cubic Zr2W3Si [No. 212]
functional: r²SCAN
minimum coincidence cell area on a diamond(001) substrate for lattice mismatch up to 2%: 57 Å²

trigonal magnesium chloride (0001) on top of rhombohedral molybdenum disulfide (0001)
functional: r2SCAN+rVV10 with HSE06 band edges
VBO (MgCl2 − MoS2): -3.27 eV
CBO (MgCl2 − MoS2): 2.33 eV

tetragonal Sr2MgMn2As2O2 [No. 139]
functional: r²SCAN
in-plane strain for the best match to the Fe(001) substrate without symmetry breaking: 1.2 %
MCIA on the iron (001) substrate for mismatch up to 2%: 16 Å²
epitaxial strain on Fe(001) (best simple symmetry-preserving lattice match): 1.2 %
in-plane strain for the best simple epitaxial match to the iron (001) substrate: 1.2 %

TaB [Fm-3m]
functional: r²SCAN
volume: 12.0 Å³ per atom
experimental value: TaB (Cmcm): volume 11.21 Å³/atom (diffraction)

P42/mnm IrO2(100) on Fd-3m Ca2Ta2O7(110)
functional: r2SCAN+rVV10
shortest nearest-neighbor distance across the interface: 2.00 angstrom
potential step due to the interface dipole: 1.05 eV

fcc copper(100)/cubic barium stannate (100) stack
functional: r2SCAN+rVV10
shortest nearest-neighbor distance across the interface: 2.08 angstrom
potential step due to the interface dipole: 0.654 eV

bilayer with PtSSe on top of WSSe
functional: r2SCAN+rVV10 with HSE06 band edges
CBO (PtSSe − WSSe): -0.535 eV

hexagonal palladium silicide (10-10)/monoclinic vanadium pentoxide (001) stack
functional: r2SCAN+rVV10
shortest nearest-neighbor distance across the interface: 1.64 angstrom
potential step due to the interface dipole: -2.56 eV

molybdenum(110)/δ-MoN-type molybdenum mononitride (10−11) interface
functional: r2SCAN+rVV10
W_sep: 4.90 J/m²
W_adh (upper limit 2 × metal surface energy): 4.90 J/m²
angle of contact: 63.1 °
interfacial distance: 1.71 angstrom

film of fcc aluminum(111) on rhombohedral boron(10-11), coincidence cell 3
functional: r2SCAN+rVV10 with HSE06 band edges
remark: this method failed a lab check: a barrier's change between two metals on one substrate
Schottky barrier Φn: 1.36 eV
Schottky barrier Φp: 0.691 eV

Hf3ZnN [Pm-3m]
functional: r²SCAN
E_form: -0.80 eV atom⁻¹

cubic barium telluride (100)/spinel magnesium indium sulfide (100) stack
functional: r2SCAN+rVV10
W_sep: 0.374 J/m²
shortest nearest-neighbor distance across the interface: 2.90 angstrom
potential step due to the interface dipole: -1.22 eV

cubic potassium bromide (100)/tetragonal InGaSb2(001) [zincblende (100)] stack, coincidence cell 2
functional: r2SCAN+rVV10
W_sep: 0.336 J/m²
shortest nearest-neighbor distance across the interface: 3.39 angstrom
potential step due to the interface dipole: -1.12 eV

hexagonal tungsten carbide (10-10)/cubic ScPt3(100) stack, coincidence cell 2
functional: r2SCAN+rVV10
W_sep: 4.94 J/m²
shortest nearest-neighbor distance across the interface: 2.18 angstrom
contact potential difference: 0.948 eV

Fm-3m Cu(111) on P-6m2 WC(10-10), fit 4
functional: r2SCAN+rVV10
W_sep: 3.68 J/m²
shortest nearest-neighbor distance across the interface: 1.93 angstrom
contact potential difference: -0.586 eV

film of cubic TmMg(111) on rhombohedral indium fluoride (0001)
functional: r2SCAN+rVV10 with HSE06 band edges
remark: this method failed a lab check: a barrier's change between two metals on one substrate; 4f levels left out
Schottky barrier Φn: 0.0499 eV
Schottky barrier Φp: 6.39 eV